Simulation summary

Ti2SiGeN4O2 (space group P1) (-0.5% biaxial strain in the (001) plane) was studied in MACE-MPA-0 (machine-learned potential), where its cell volume per atom equals 15.1 Å³ per atom. Within GGA-PBEsol, ZrSi3C2Ge2 (space group Cm, no. 8) is found to have a formation enthalpy of -0.04 eV atom⁻¹. Within r²SCAN+D3(BJ), NbWO4 (niobium tungsten oxide) (space group P-6m2, no. 187) (+1.5% biaxial strain in the (0001) plane) is found to have an average DOS within approximately ±0.2 eV of the Fermi level of 0.412 states/eV per atom. AlB2-type VB2 (space group P6/mmm) was studied in WC, where its cell volume per atom equals 7.7 Å³ per atom. Experimentally, it has a volume of 7.93 Å³/atom (295 K, diffraction). VAs3O9 (space group Cc, no. 9) was studied in PBE+U, where its largest atomic spin magnetic moment equals 1.870 μ_B. BiSbTe3 (space group P21/m) (-0.5% biaxial strain in the (001) plane) was studied in MACE-MPA-0+D3(BJ) (machine-learned potential), where its cell volume per atom equals 32.7 Å³ per atom. Within PET-OMat-S (machine-learned potential), dhcp Al (space group P6_3/mmc, no. 194) is found to have a bulk elastic modulus of 77 GPa. In the lab, Al (Fm-3m) shows a bulk modulus of 75.5 GPa (293 K). Within LDA, Sb2Te3 (space group R-3m) (at 4 GPa) is found to have a cell volume per atom of 28.4 Å³ per atom. In the lab, Sb2Te3 (R-3m) at ambient pressure shows a volume of 31.24 Å³/atom (diffraction).